DFT results

When MgGeO3 (C2/c) is measured, the volume is 10.88 Å³/atom (293 K, diffraction). According to rigid-ion Morse (force field), post-perovskite magnesium metagermanate has a volume of 9 Å³ per atom.
At the MACE-MPA-0 (machine-learned potential) level, Hf1 N2 Pt3 Zr4 in Fmmm, orthorhombic (remark: doubtful: it relaxed to a cell whose proportions differ from the given one's by over 8%) shows a volume of 17 Å³ per atom.
At the PET-OMAD-S (machine-learned potential) level, Al5 As5 In1 P1 in Pmm2, orthorhombic (under an applied pressure of 4 GPa) shows a volume of 22 Å³ per atom.
According to r2SCAN meta-GGA, Br3 P1 Sr3 in Pm3̄m, cubic has a volume of 34 Å³ per atom.
According to SevenNet-0+D3(BJ) (machine-learned potential), Pt1 S4 Sn1 in P3̄m1, trigonal has a volume of 20 Å³ per atom.
At the HISS+SOC level, Au4 Ca1 Mg3 in P4/mmm, tetragonal shows a volume of 19 Å³ per atom.
Measurements on BaFeO3 (R3m) find a volume of 13.08 Å³/atom (293 K, diffraction). At the DFT-LDA level, cubic BaFeO₃ shows a volume of 11 Å³ per atom.
At the r2SCAN-L level, As1 At1 Cd2 in I4̄2d, tetragonal shows a volume of 36 Å³ per atom.
According to HSE06+D3(BJ), Hf1 S3 Te1 Zr1 in P3m1, trigonal has a volume of 23 Å³ per atom.
According to r2SCAN+SOC, In1 La1 Si2 in P3̄m1, trigonal has a volume of 24 Å³ per atom.
According to PET-OMat-S (machine-learned potential), K1 Li1 Se2 Zn1 in I4̄m2, tetragonal has a volume of 24 Å³ per atom.
According to HISS, InGa3P3Bi in R3m has a volume of 24 Å³ per atom.
At the MACE-MPA-0+D3(BJ) (machine-learned potential) level, MgZn3O4 in R-3m shows a volume of 10 Å³ per atom.
According to HSE06 hybrid DFT, Ca1 Li2 Na2 P2 in R3̄m, rhombohedral has a volume of 19 Å³ per atom.
At the GFN1-xTB (tight binding) level, ordered Si₀.₆₂₅Ge₀.₃₇₅ in P1, triclinic shows a volume of 21 Å³ per atom.
Experimentally, PbS (Fm-3m) at ambient pressure has a volume of 26.06 Å³/atom (250 K, diffraction). According to SevenNet-0 (machine-learned potential), lead sulfide (PbS) in P2₁/m, monoclinic (under an applied pressure of 1.5 GPa) has a volume of 30 Å³ per atom.
According to optB86b-vdW, SbTeSe in P-1 has a volume of 30 Å³ per atom.
At the PET-MAD-S 1.6 (machine-learned potential) level, Ba6 Ca3 Mg1 Sr2 in Imm2, orthorhombic (uniaxially strained by +0.75% along [100]) shows a volume of 53 Å³ per atom.
At the r2SCAN+SOC level, Cu5 Sn1 in R32, rhombohedral shows a volume of 13 Å³ per atom.
At the r2SCAN meta-GGA level, Al2 Ga1 N3 in P3̄m1, trigonal (under an applied pressure of 12 GPa) shows a volume of 8 Å³ per atom.
According to optPBE-vdW, RbCdP in P4/nmm has a volume of 28 Å³ per atom.
At the SOGGA level, Mg1 Sc2 Zr1 in P4/mmm, tetragonal shows a volume of 23 Å³ per atom.
At the DFT-LDA level, WTaNbAl9 in Fmm2 shows a volume of 15 Å³ per atom.
In experiments on unstrained O1 Ti6 (P-31m), the volume is 15.43 Å³/atom (diffraction). According to GFN1-xTB (tight binding), O1 Ti6 in P3̄1m, trigonal (biaxial ε_∥ = +1%, (112̄0) plane) has a volume of 16 Å³ per atom.